Simulation summary

[GGA-PBEsol] BaCa2P2 (space group P-3m1), (10-11) surface, 10.8 Å film: surface energy = 0.50 J m-2
[DFT-LDA] hexagonal Sb2Te, Ag-on-Sb substitution (AgSb) (site 3 of 3), 16.7% Ag (remark: doubtful: it relaxed to a cell whose proportions differ from the given one's by over 8%): DOS near E_F (about ±0.4 eV) = 0.529 states/eV per atom
[DFT-LDA] ZrTiC2 (space group R-3m), (11-20) surface, 8.0 Å film (remark: doubtful: it includes the strain energy of another functional's geometry): surface energy = 3.74 J m-2
[GGA-PBEsol] NbRuNiAl (space group F-43m): DOS near E_F (about ±0.4 eV) = 0.947 states/eV per atom
[SCAN+rVV10] ScAl2Si2 (10-11) surface (space group P-3m1), 9.3 Å film: vacuum work function = 3.72 eV
[r²SCAN] half-Heusler MnPtSn (space group F-43m): cell parameter a = 6.209 Å, crystal density = 10.23 g cm⁻³, nearest-neighbor distance averaged over all atoms = 2.688 Å, mean nearest-neighbour (NN) distance of manganese for a coordination number of 4 = 2.688 Å; vs experiment: a = 6.263 Å (diffraction)
[HSE] Sc3NiAl5 (10-10) surface (space group P-62m), 17.3 Å film: vacuum work function = 3.89 eV
[r2SCAN+D3(BJ)] RbScO2 (space group I-42d), (110) surface, 4.2 Å film: theoretical bandgap energy = 3.04 eV